Simulation summary

| Compound | Symmetry | System | Functional | Volume [Å³ per atom] | measured |
|---|---|---|---|---|---|
| NbTiCN | P2/m | - | HISS | 10.1 | - |
| Hf2Zr2P | P-3m1 | - | PBEsol | 20.8 | - |
| rhombohedral CsRb2BiF6 | R3 | +1% biaxial strain in the (0001) plane | GAM | 24.7 | - |
| monoclinic Pb3S2Br2 | C2/m | - | r²SCAN | 33.3 | - |
| monoclinic Sr2GaBiO6 | C2/m | - | PBEsol | 13.0 | - |
| Cu6SnSb | Fm-3m | - | PBEsol | 14.0 | - |
| Mg5CdZn2O8 | P4/mmm | - | r²SCAN | 10.0 | - |
| monoclinic SrAg2SiSTe3 | Cm | - | HSE06 | 29.9 | - |
| zinc-blende GaN | F-43m | +3% biaxial strain in the (110) plane | LAK | 12.3 | unstrained GaN (P63mc): volume 11.52 Å³/atom (diffraction) |
| tetragonal In2Ga3N5 | I-4m2 | at 2 GPa | PBEsol | 12.8 | - |
| trigonal Ta4Se3S5 | P3m1 | - | HSE06+D3(BJ) | 18.9 | - |
| hexagonal LaRh2In3 | P6/mmm | - | r²SCAN+SOC | 21.6 | - |
| SrLaAu2P2 | P-3m1 | -3.6% uniaxial strain along [11-20] | PBEsol | 21.9 | - |
| AuNiO2 | R-3m | - | r²SCAN | 11.4 | - |
| tetragonal ZrPd2 | I4/mmm | - | WC | 16.8 | - |
| tetragonal KAgPo | P4/nmm | - | PBEsol+D3(BJ)-ATM+SOC | 29.5 | - |